| formula | space group | system | method | remark | result | measured |
|---|---|---|---|---|---|---|
| MoCuAl2 | P4/mmm | - | HSE06 hybrid DFT | - | volume 14 Å³/atom | - |
| Ca2La2Ru | P4/mmm | - | vdW-DF-C09 | - | volume 34 Å³/atom | - |
| CaLi4P2 | R-3m | - | DFT (PBEsol) | - | lowest optical phonon at the zone centre (negative if imaginary) 144.7 cm⁻¹ | - |
| RuPtO4 | Cmmm | - | WC | - | volume 11 Å³/atom | - |
| CsRb2AuC4N4 | Cc | - | DFT (PBEsol) | doubtful: the cell isn't fully relaxed | hole mass (harmonic mean over directions) 6.923 m_e; shear modulus (Hill average) 4.81 GPa; Young's modulus (Hill average) 13.04 GPa; highest zone-centre vibration of the computed cell 2093 cm⁻¹; energy of mixing from Cs3AuC4N4 and Rb3AuC4N4 in the R3c structure 1.273 meV/atom; Poisson's ratio (Hill average) 0.356 | - |
| CdIn2Se4 | I4/m | - | HSE06 hybrid DFT | - | calculated band gap 1.8 eV | CdIn2Se4 (P-42m): band gap = 1.55 eV (photocurrent spectral response in a photoelectrochemical cell) |
| CaNiPN | P4/nmm | - | OFR2 | - | formation energy -1.1 eV/atom | - |
| Rh3In | I4/mmm | fixed Pd3In cell | r2SCAN meta-GGA | - | resistivity from phonons at 300 K (in the basal plane) 54.59 μΩ cm; resistivity from phonons at 300 K (along c) 90.08 μΩ cm; electron-phonon coupling constant λ 0.308; electrons' mean free path at 300 K 4.440 nm | - |
| Mg2PdZn | Immm | - | DFT-LDA | - | density of states within about 0.4 eV of the Fermi level 0.307 states/eV per atom | - |
| Zr4Rh4AsP3 | P-43m | - | r2SCAN meta-GGA | - | electron effective mass 0.42 m_e | - |
| Cs2MnI5Br | I4mm | - | r2SCAN meta-GGA | - | lowest optical phonon at the zone centre (negative if imaginary) 24.78 cm⁻¹ | - |
| RuSn2 | I4/mcm | under biaxial strain of +1.6% in the (100) plane | DFT (PBEsol) | - | density of states within about 0.2 eV of the Fermi level 0.636 states/eV per atom; energy relative to the unstrained cell 7.202 meV/atom; mean in-plane stress, positive in tension 3.625 GPa | - |
| BaAgAu2Ga | I-4m2 | - | PET-OMat-S (machine-learned potential) | - | lowest optical phonon at the zone centre (negative if imaginary) 34.65 cm⁻¹ | - |
| SrZn3Ag2 | P6/mmm | fixed SrAu3Ag2 cell | DFT (PBEsol) | - | density of states within about 0.2 eV of the Fermi level 0.475 states/eV per atom; Drude plasma energy (mean over directions) 6.326 eV; Drude plasma energy (in the basal plane) 6.020 eV; Drude plasma energy (along c) 6.897 eV; resistivity times mean free path, ρλ (mean over directions) 11.40 10⁻¹⁶ Ω m²; resistivity times mean free path, ρλ (in the basal plane) 12.01 10⁻¹⁶ Ω m² | - |
| CsK3AuCl3 | Pm-3m | under biaxial strain of +3% in the (111) plane | r2SCAN meta-GGA | - | energy relative to the unstrained cell 3.681 meV/atom; mean in-plane stress, positive in tension 0.527 GPa | - |
| W2GaC | R3m | +2.4% biaxial strain in the (0001) plane, other dimensions held | r2SCAN meta-GGA | - | lowest optical phonon at the zone centre (negative if imaginary) 97.30 cm⁻¹ | - |
| MgZnSeS | P1 | on the lattice of MgCdSeS | DFT (PBEsol) | - | lowest optical phonon at the zone centre (negative if imaginary) 62.56 cm⁻¹ | - |
| La2YCu3O6 | C2/m | - | SOGGA | doubtful: it includes the strain energy of another functional's geometry | formation energy -2.3 eV/atom | - |
| Cu2ZrSe3 | C2/m | - | HSE06 hybrid DFT | - | calculated band gap 1.2 eV | - |
| TaTiSi2As2 | P4mm | on the lattice of TaVSi2As2 | DFT (PBEsol) | - | resistivity at 300 K 20 μΩ cm | - |
| Cs4Ca2MgZnAs4 | I-42m | - | DFT (PBEsol) | - | electron effective mass 0.17 m_e | - |
| BaSnBiTaO6 | Cm | - | HSE06 hybrid DFT | - | formation energy -2.1 eV/atom | - |
| RuRh | P4/mmm | - | DFT (PBEsol) | - | transverse speed of sound in a polycrystal 4.006 km/s; elastic Debye temperature 556.7 K | - |
| Rh2PdZn3 | P4/mmm | under biaxial strain of +1% in the (100) plane | r²SCAN+D3(BJ)-ATM | - | density of states within about 0.2 eV of the Fermi level 0.369 states/eV per atom; energy relative to the unstrained cell 1.778 meV/atom; mean in-plane stress, positive in tension 2.183 GPa | - |
| ZrV4W | F-43m | P = 6 GPa | HSE06 hybrid DFT | - | volume 15 Å³/atom | - |
| TiAl3-type TaPd3 | - | uniaxially strained by +3.6% along [100], zero transverse strain | PET-MAD-S 1.6 (machine-learned potential) | - | energy relative to the unstrained cell 14.96 meV/atom; uniaxial stress, positive in tension 8.398 GPa | - |
| Ca2CuO4 | I4/mmm | fixed Sr2CuO4 cell | r2SCAN meta-GGA | - | lowest optical phonon at the zone centre (negative if imaginary) 77.61 cm⁻¹ | - |
| Be4IrAl | F-43m | - | DFT (PBEsol) | - | electron effective mass 0.21 m_e | - |
| Cd2AlBiO6 | R3 | - | r²SCAN+D4 | doubtful | mean electronic relative permittivity 5.200; long-wavelength refractive index (mean over directions) 2.280 | - |
| Bi2S2Se | R-3m | - | HSE06+D3 | - | calculated smallest direct gap 1.537 eV | - |
| ZrTa2NbSi2 | Cm | - | HSEsol | - | calculated band gap 0.0 eV | - |
| CoSnCl5F | P1 | - | HSE06 hybrid DFT | - | longest distance from Co to its first shell of neighbours 2.508 Å | - |